{"formula": "Ba2NiWO6", "sg": "Fm-3m", "xc": "HSE06 hybrid DFT", "calculated electronic band gap [eV]": 3.91, "experiment": "band gap 3.2 eV (powder, UV-visible diffuse reflectance)"}
{"formula": "trigonal Ga2InPAs2", "sg": "P3m1", "case": "ε_biax = +3% in the (0001) plane", "xc": "vdW-DF2", "remark": "doubtful: the gap is so narrow that the bands may be crossed or inverted", "calculated electronic band gap [eV]": 0.02}
{"formula": "hexagonal VNi7", "sg": "P-6m2", "xc": "DFT (PBEsol)", "calculated electronic band gap [eV]": 0.00}
{"formula": "Lu2Ni4InSi3", "sg": "P-4m2", "xc": "HSE06 hybrid DFT", "calculated electronic band gap [eV]": 0.00}
{"formula": "NiRuAl3", "sg": "I4mm", "xc": "HSE06 hybrid DFT", "calculated electronic band gap [eV]": 0.00}
{"formula": "orthorhombic Pt3AgCu4", "sg": "Pmm2", "xc": "r2SCAN+D3(BJ)-ATM", "calculated electronic band gap [eV]": 0.00}
{"formula": "hexachlorobenzene (C6Cl6)", "case": "ε_biax = +1% in the (100) plane", "xc": "rVV10", "calculated electronic band gap [eV]": 3.07}
{"formula": "y-Y2Si2O7", "case": "ε_biax = -1% in the (001) plane", "xc": "GLLB-SC", "calculated electronic band gap [eV]": 9.20}
{"formula": "Nb3Ti2Mo2", "sg": "R-3m", "xc": "BEEF-vdW", "calculated electronic band gap [eV]": 0.00}
{"formula": "trigonal ZrHfSnS6", "sg": "P3m1", "case": "at the lattice parameters of ZrHfSnSe6", "xc": "HSE06 hybrid DFT", "calculated electronic band gap [eV]": 2.00}
{"formula": "monoclinic ordered Hf0.5Zr0.5Mo2O8", "sg": "C2", "xc": "B3PW91", "calculated electronic band gap [eV]": 4.64}
{"formula": "orthorhombic WCrMn", "sg": "Imma", "xc": "DFT (PBEsol)", "calculated electronic band gap [eV]": 0.00}